First-principles data

1. BeGeN$_2$ (Pna2$_1$), (1 0 0) facet, d$_{slab}$ = 5.1 Å: DFT-HSE06 valence band maximum below the vacuum level 6.28 eV
2. RhSbS$_3$ (P2$_1$/m), freestanding sheet, 3 ML: r2SCAN+D3(BJ)+SOC valence band maximum below the vacuum level 5.02 eV
3. ordered Cd$_{0.6}$Hg$_{0.4}$Se (R3m), (11$\bar{2}$0) facet, d$_{slab}$ = 6.5 Å: DFT-PBEsol valence band maximum below the vacuum level 5.46 eV
4. Na$_3$Ba$_3$As$_2$Bi, slab model of the (10$\bar{1}$0) surface, about 7 Å thick, orientation given in the ordered crystal's axes, with strontium in place of the outermost barium: DFT-HSE06 valence band maximum below the vacuum level 2.78 eV
5. In2Te3 (P1), sheet, 2 layers: DFT (LDA) (remark: doubtful) valence band maximum below the vacuum level 5.46 eV
6. calcium aluminum oxide Ca$_3$Al$_2$O$_6$ (I4/mmm), (1 0 1) facet, d$_{slab}$ = 7.2 Å: HISS valence band maximum below the vacuum level 6.60 eV
7. K$_3$BAs$_2$ (C2/c), (1 1 0) facet, d$_{slab}$ = 19.0 Å: r2SCAN+D3(BJ)-ATM+SOC valence band maximum below the vacuum level 2.97 eV
8. Ba$_2$SbSnP (P2$_1$/m), (0 1 0) facet, d$_{slab}$ = 6.9 Å: DFT-PBEsol valence band maximum below the vacuum level 3.58 eV
9. BaH$_4$O$_2$Br$_2$ (C2/c), (0 0 1) facet, d$_{slab}$ = 3.8 Å: DFT-HSE06 valence band maximum below the vacuum level 7.11 eV
10. copper tin sulfide Cu$_2$SnS$_3$ (Imm2), (0 1 0) facet, d$_{slab}$ = 5.7 Å: DFT-HSE06 valence band maximum below the vacuum level 5.84 eV; vs expt.: Cu2SnS3 (Cc): ionisation energy 5.18 eV (powder, photoemission yield spectroscopy)
11. CdGa2GeO6 (C2/c), (001) surface, 10.5 Å film: vdW-DF2 valence band maximum below the vacuum level 7.41 eV
12. CdGePAs (Cc), (0 1 0) facet, d$_{slab}$ = 4.1 Å: PBEsol+D3(BJ) valence band maximum below the vacuum level 5.43 eV
13. AsP (R$\bar{3}$m), freestanding sheet, 2 ML: HSEsol (remark: doubtful: this k-mesh is coarse for a metal) valence band maximum below the vacuum level 6.15 eV
14. Pb$_4$AsI$_5$ (C2/m), (0 1 0) facet, d$_{slab}$ = 8.9 Å: TASK valence band maximum below the vacuum level 5.34 eV
15. InGaP2 (Cm), (010) surface, 10.0 Å film: DFT-PBEsol valence band maximum below the vacuum level 5.25 eV
16. LaAuAsH (P3m1), (11$\bar{2}$0) facet, d$_{slab}$ = 8.7 Å: sX-LDA valence band maximum below the vacuum level 4.83 eV
17. RhPoAt (C2/m), freestanding sheet, 3 ML: rev-vdW-DF2 valence band maximum below the vacuum level 4.34 eV
18. NbReS2Te2 (Imm2), (110) surface, 5.1 Å film: DFT-r2SCAN valence band maximum below the vacuum level 4.94 eV
19. GaAlAsSb (Pmm2), (0 1 0) facet, d$_{slab}$ = 18.8 Å: WC valence band maximum below the vacuum level 4.60 eV
20. NaAgIn2Te4 (I-42m), (100) surface, 9.6 Å film: DFT-PBEsol valence band maximum below the vacuum level 4.63 eV
21. K2TlVSe4 (I-42m), (001) surface, 7.6 Å film: DFT-r2SCAN valence band maximum below the vacuum level 5.69 eV
22. HfZrSSe$_3$ (Cm), freestanding sheet, 2 ML: mBEEF (remark: doubtful) valence band maximum below the vacuum level 6.29 eV
23. WSSe (Pnnm), freestanding sheet, 3 ML: rev-vdW-DF2 valence band maximum below the vacuum level 5.23 eV
24. ordered Mg$_{0.5}$Hg$_{0.5}$Se (I$\bar{4}$2d), (1 1 0) facet, d$_{slab}$ = 6.4 Å: HSE12 valence band maximum below the vacuum level 6.42 eV
25. W$_2$SnS$_4$Se$_2$ (Cm), freestanding sheet, 1-layer: rev-vdW-DF2 (remark: doubtful) valence band maximum below the vacuum level 5.67 eV
26. Sb4S3Se3 (Pmc21), sheet, 2 layers: rev-vdW-DF2 (remark: doubtful) valence band maximum below the vacuum level 5.45 eV
27. CaAl2O4 (P21/m), (010) surface, 7.5 Å film: DFT-r2SCAN valence band maximum below the vacuum level 5.59 eV
28. ordered MgSe$_{0.5}$Te$_{0.5}$ (R3m), (11$\bar{2}$0) facet, d$_{slab}$ = 15.3 Å: TASK valence band maximum below the vacuum level 6.11 eV
29. NaBi$_3$O$_4$Br$_2$ (Amm2), (1 1 0) facet, d$_{slab}$ = 3.9 Å: r2SCAN+D4 valence band maximum below the vacuum level 5.94 eV
30. rhodium niobium oxide RhNbO$_4$ (P2/c), (0 0 1) facet, d$_{slab}$ = 7.7 Å: r2SCAN+D3(BJ) valence band maximum below the vacuum level 6.00 eV
31. cesium gold fluoride CsAu$_2$F$_7$ (C2/c), (0 0 1) facet, d$_{slab}$ = 12.6 Å: vdW-DF3-opt1 valence band maximum below the vacuum level 7.90 eV
32. Li$_2$TeCl$_6$ (P$\bar{3}$1m), freestanding sheet, 3 ML: PBEsol+D3(BJ) valence band maximum below the vacuum level 7.11 eV